First-principles data

SnMgLi2Se4 in I-4
functional: HSE06 hybrid DFT
theoretical smallest direct gap: 2.81 eV
expt.: SnMgLi2Se4 (orthorhombic diamond-like, Pmn21): band gap = 2.62 eV (powder, 300 K, UV-vis-NIR diffuse reflectance)

Al5Ag5La2 in Pmmm
functional: r2SCAN meta-GGA
bulk modulus: 91 GPa

Zr2PSe2 in P6_3mc
functional: vdW-DF-cx
D_calc: 5.62 g cm⁻³
energy above the lowest-energy combination of other phases: 6 meV per atom
DOS at the Fermi level: 0.32 per eV per atom

Al2LaSi2 in P-3m1
functional: r2SCAN+rVV10
enthalpy of formation: -0.46 eV/atom

Sr3SiO5 in I4/mcm
functional: r2SCAN meta-GGA
CB to CB+1 separation ΔE at the CBM k-point: 0.86 eV
closest approach in energy of the top valence band to the next lower band around the VBM: 0.00 eV
lowest hole effective mass in any crystal direction: 1.31 m0
highest hole effective mass in any crystal direction: 14.88 m0
splitting between the spin-up and spin-down valence band maxima: 0.00 eV
splitting between the top two valence bands at the VBM: 0.12 eV

Nd3SbSe2 in Immm
functional: r2SCAN meta-GGA
bulk modulus: 70 GPa

PtY3O(010) surface in Cmcm
functional: r2SCAN+rVV10
surface formation energy: 1.11 J/m^2

NiCaGe in P4/nmm
functional: r2SCAN meta-GGA
net magnetic moment μ: 0.00 μ_B/atom

Cu4Y3Ge4(114) surface in Immm
functional: r2SCAN meta-GGA
WF: 3.95 eV

Zr5NiGe3 in P63/mcm, (11-22) surface, no spin
functional: r2SCAN meta-GGA
surface formation energy: 1.69 J/m^2

WY7Si8O28 in P1
functional: r2SCAN meta-GGA
enthalpy of formation: -3.33 eV/atom

V2CaO6 in C2/m
functional: HSEsol
theoretical band gap: 4.66 eV

TiS3 in P2_1/m
functional: optB86b-vdW
cell volume per atom: 18.4 A^3/atom
expt.: volume = 18.12 Å³/atom (293 K, diffraction)

hexagonal BaTiO3 in P63/mmc
functional: r2SCAN meta-GGA
D_calc: 5.86 g cm⁻³
energy above the lowest-energy combination of other phases: 8 meV per atom
cohesive energy E_c: 6.45 eV/atom
expt.: density = 5.806 g/cm³ (hexagonal)

Ga9Pd2Ca3(001) surface in Immm
functional: r2SCAN meta-GGA
surface formation energy: 1.02 J/m^2

MoBi14O24 in P1
functional: G0W0 with spin-orbit coupling
theoretical band gap: 3.80 eV